crystal  symmetry  system  theory  result  observed
TaC  P6₃mc  C-site N (N_C) (site 1 of 2), 1 out of 16  r²SCAN  unit cell dimension a 3.407 Å; c-axis length 11.06 Å; average distance from the dopant site to its 4 nearest neighbors 2.060 Å; ΔV_atom/V_atom -0.389 %  -
ordered Mg₀.₇₅Zn₀.₂₅O  Pm-3m  -  GGA-PBEsol  unit cell dimension a 4.228 Å  -
Ag₂Se  P2₁2₁2₁  -  GGA-PBEsol  unit cell dimension a 4.501 Å; unit cell dimension b 6.911 Å; c-axis length 7.350 Å; crystal density 8.560 g cm⁻³; avg. NN distance rNN 2.617 Å; minimum nearest-neighbour distance 2.609 Å  a = 4.333, b = 7.062, c = 7.764 Å (diffraction, on the paper's own axes), density = 8.25 g/cm³ (α, orthorhombic, pycnometric)
TiMoN  C2/c  S substituting for N, 1 in 10  GGA-PBEsol  unit cell dimension a 6.012 Å; unit cell dimension b 8.040 Å; c-axis length 4.200 Å; average distance from the dopant site to its 6 nearest neighbors 2.284 Å; ΔV_atom/V_atom 2.677 %  -
Cd₃TeO₆  P2₁/c  Cd-site In (In_Cd) (7-fold site), 8.33% In doping  GGA-PBEsol  unit cell dimension a 5.531 Å; unit cell dimension b 5.671 Å; c-axis length 9.825 Å; average distance from the dopant site to its 7 nearest neighbors 2.341 Å; ΔV_atom/V_atom 0.964 %  -
CaCuP  P63/mmc  Ni substituting for Cu, 1 in 8  GGA-PBE  unit cell dimension a 4.013 Å; c-axis length 8.006 Å; average distance from the dopant site to its 3 nearest neighbors 2.271 Å; ΔV_atom/V_atom -0.410 %  -
ordered Hf₀.₅Zr₀.₅N  C2/m  N-site O (O_N) (next to 2 Hf and 4 Zr), 12.5% O doping  GGA-PBE  unit cell dimension a 10.71 Å; unit cell dimension b 3.224 Å; c-axis length 5.617 Å; average distance from the dopant site to its 6 nearest neighbors 2.355 Å; ΔV_atom/V_atom 0.207 %  -
osbornite (TiN)  -  N-site H (H_N), 1 out of 16  r²SCAN  unit cell dimension a 4.236 Å; average distance from the dopant site to its 6 nearest neighbors 2.149 Å; ΔV_atom/V_atom -0.244 %  -